Simulation summary

Within MACE-MPA-0 (machine-learned potential), OsRb2O4 (space group I-42m, No. 121) (remark: doubtful: it relaxed to a cell whose proportions differ from the given one's by over 8%) is found to have a frequency of the lowest Γ-point optical mode (negative values denote imaginary frequencies) of 59.54 1/cm.

A (110) film of Rh8Pt (about 11 Å thick ({100} on the underlying cubic axes), with Ir for the outermost Rh) was studied in EV93, where its average DOS within approximately ±0.2 eV of the Fermi level equals 1.349 states/eV per atom.

Within DFT-PBEsol, Pt_Pd (4-fold site) in RhPd3Y2Ge4 (space group C222, No. 21) (1 in 9) (remark: doubtful: it relaxed to a cell whose proportions differ from the given one's by over 8%) is found to have an average DOS within approximately ±0.4 eV of the Fermi level of 0.473 states/eV per atom.

Fe_Al in SnAl2Ag9 (space group P4/mmm, No. 123) (1 in 4) was studied in PBEsol+DMFT, where its highest long-lived on-site d-electron moment in the paramagnetic (PM) phase equals 2.877 μ_B and its max. instantaneous d moment equals 2.949 μ_B.

PtHfSe3Te (space group C2/m, No. 12) was studied in HSE06+D3(BJ) (remark: doubtful: it includes the strain energy of another functional's geometry), where its formation energy from the elements equals -0.83 eV/atom.

Within DFT-r2SCAN, the Al2O3 (001) surface (space group P21/c, No. 14) (10.1 Å film) is found to have an ionization energy of 7.76 eV.

V_Se[0] in Bi2Ni3Se2 (space group I213, No. 199) (28-atom cell) was studied in DFT-r2SCAN, where its average DOS within approximately ±0.4 eV of the Fermi level equals 0.396 states/eV per atom.

Within optB88-vdW, BiAlSe (space group P21/m, No. 11) (remark: doubtful: it includes the strain energy of another functional's geometry) is found to have a formation energy from the elements of -0.49 eV/atom.

Bi substituting for W (site 3 of 3) in TaW3S4Se4 (space group Pm) (1 in 6) was studied in r2SCAN+rVV10, where its substitution energy E_sub equals 5.20 eV.

Sc2Se3 (space group P21/m, No. 11) was studied in r2SCAN+D3(BJ)-ATM, where its cell volume per atom equals 24.3 Å^3/atom.

Within DFT-PBEsol, FeB4 (space group Pnnm, No. 58) is found to have a lattice constant a of 4.470 angstrom, a unit-cell parameter b of 5.265 angstrom, a c of 2.990 angstrom, a crystallographic density Dx of 4.676 g/cm3, an avg. NN distance rNN of 1.759 angstrom and a minimum distance between any two atoms of 1.701 angstrom. Experiment gives it a = 4.579, b = 5.298, c = 2.999 Å (orthorhombic Pnnm, single crystal X-ray diffraction, on the paper's own axes).

The (010) surface of Ag2HgGeSe3Te (space group Cm) (12.6 Å film) was studied in DFT-r2SCAN, where its ionization energy equals 5.80 eV.

Within OFR2, the (110) surface of Mg2CuAl (space group P4mm) (6.4 Å film) (remark: doubtful) is found to have an average DOS within approximately ±0.2 eV of the Fermi level of 0.453 states/eV per atom.

W_Sc (8-fold site) in NiSc3C4 (space group Immm, No. 71) (1 in 12) was studied in DFT-PBEsol, where its average DOS within approximately ±0.4 eV of the Fermi level equals 0.351 states/eV per atom.

Within HISS, a neutral P interstitial in GaAl2N2P (space group P3m1) (24-atom cell) is found to have an average DOS within approximately ±0.4 eV of the Fermi level of 0.052 states/eV per atom.

Within PET-OMAD-S (machine-learned potential), AlZrHf4 (space group P-6, No. 174) is found to have a bulk modulus B0 of 100 GPa.